Computed values

Calculations on orthorhombic Al2NiSc [#63] with PET-OMAD-S (machine-learned potential) yield a volume of 15.6 Å³/atom. With GGA-PBEsol, we obtain for MgRu2P [Cmcm] a volume of 14.1 Å³/atom. With GGA-PBEsol, we obtain for orthorhombic In3Cr2Hf3 [#71] (FM) a volume of 18.7 Å³/atom. Calculations on tetragonal AuZnBa6 [#139] with r2SCAN+rVV10 yield a volume of 46.5 Å³/atom. Calculations on tetragonal Sr4GeTeSe4 [#87] with PET-OMat-S (machine-learned potential) yield a volume of 31.0 Å³/atom. With GGA-PBEsol, we obtain for orthorhombic Al4Au3IrTa4 [#38] (10 GPa) a volume of 15.3 Å³/atom. Calculations on PbTe3 [P4/nmm] with r²SCAN yield a volume of 33.5 Å³/atom. Calculations on Sc2TlInSe4 [P2/m] with SG4 yield a volume of 24.5 Å³/atom. With MACE-MPA-0 (machine-learned potential), we obtain for orthorhombic Al2Cu3Co3 [#38] (biaxially strained by -0.75% in the (001) plane) a volume of 11.7 Å³/atom. Experimentally, In3S4 (Fd-3m) has a volume of 22.02 Å³/atom (diffraction). With MS0, we obtain for monoclinic In3S4 [#12] a volume of 23.3 Å³/atom. With r²SCAN, we obtain for Ti9In2GaN3 [P-3m1] a volume of 14.4 Å³/atom. Calculations on trigonal Au2SrS2 [#164] with PET-OMAD-S (machine-learned potential) yield a volume of 22.3 Å³/atom. With GGA-PBEsol, we obtain for orthorhombic AlIn4P4Sb [#44] (biaxially strained by -1.5% in the (001) plane) a volume of 25.6 Å³/atom. With r2SCAN+rVV10, we obtain for rhombohedral Ti2Se3Te [#160] a volume of 23.6 Å³/atom. In experiments on Pt3Te4 (R-3m) at ambient pressure, the volume is 23.21 Å³/atom (diffraction). With r²SCAN, we obtain for mitrofanovite Pt3Te4 [#166] (2 GPa) a volume of 23.5 Å³/atom. With BEEF-vdW, we obtain for monoclinic Al5NiWTi [#3] (ε_[010] = +3%, uniaxial) a volume of 15.1 Å³/atom. With MACE-MPA-0 (machine-learned potential), we obtain for HfScIr2 [Pm-3m] a volume of 17.3 Å³/atom. Calculations on trigonal Sn2As2Se5 [#156] with r2SCAN+rVV10 yield a volume of 24.8 Å³/atom. Calculations on tetragonal Mo2W2AlTa [#139] with r²SCAN yield a volume of 15.9 Å³/atom. Calculations on orthorhombic GaInAs2 [#25] with PBEsol+D3 yield a volume of 20.2 Å³/atom. Calculations on hexagonal AlNiMg2 [#194] (ε_[1-100] = +1.5%, uniaxial) with PET-OMat-S (machine-learned potential) yield a volume of 16.9 Å³/atom. Experiment gives CdO (Fm-3m) at ambient pressure a volume of 12.94 Å³/atom (diffraction). Calculations on B2 cadmium(II) oxide (6 GPa) with HSE06 yield a volume of 11.7 Å³/atom. With OFR2, we obtain for cubic Ru7Zr [#225] a volume of 14.2 Å³/atom. With rev-vdW-DF2, we obtain for trigonal Re2TaS2Se4 [#156] a volume of 20.1 Å³/atom.